First-principles data

We ran MS-B86bl on β-Sn (uniaxially strained by +1.5% along [100], zero transverse strain) and found that its calculated band gap is 0.0 eV. When unstrained Sn (I41/amd) is measured, the band gap is 0 eV (a metal, no gap). When Mn2CoGa (F-43m) (+3.6% biaxial strain in the (001) plane, other dimensions held) is calculated with rSCAN, the density of states within about 0.2 eV of the Fermi level is 0.573 states/eV per atom, the mean Fermi velocity is 3.621 10⁵ m/s, the spin polarisation near the Fermi level is -23.61 %, the largest spin moment on one atom is 3.685 μB, the energy relative to the unstrained cell is 29.46 meV/atom and the mean in-plane stress, positive in tension is 9.355 GPa. When Y4O (Pm-3m) is calculated with DFT (r2SCAN), the density of states within about 0.4 eV of the Fermi level is 1.164 states/eV per atom and the highest zone-centre vibration of the computed cell is 247.7 cm⁻¹. We ran DFT (r2SCAN) on Ge3 Pb2 Si1 (#8) (at 2 GPa) and found that its longest distance from Ge to its first shell of neighbours is 2.711 Å and its change in volume is -3.526 %. When Co3 Ge1 In2 (#65) is calculated with DFT (r2SCAN), the lowest optical phonon at the zone centre (negative if imaginary) is 77.17 cm⁻¹. When Mo1 Ni1 O3 (#148) is calculated with PET-OMat-S (machine-learned potential) (remark: doubtful: it relaxed to a cell whose proportions differ from the given one's by over 8%), the lowest optical phonon at the zone centre (negative if imaginary) is 114.9 cm⁻¹. When Mo1 Se2 Te6 V3 (#156) (at the lattice parameters of W3MoSe2Te6) is calculated with r²SCAN+rVV10, the density of states within about 0.4 eV of the Fermi level is 0.365 states/eV per atom, the spin polarisation near the Fermi level is 9.96 % and the largest spin moment on one atom is 1.262 μB. When Ag2 Ba1 Ca1 P2 (#164) is calculated with HLE17, the calculated band gap is 0.6 eV.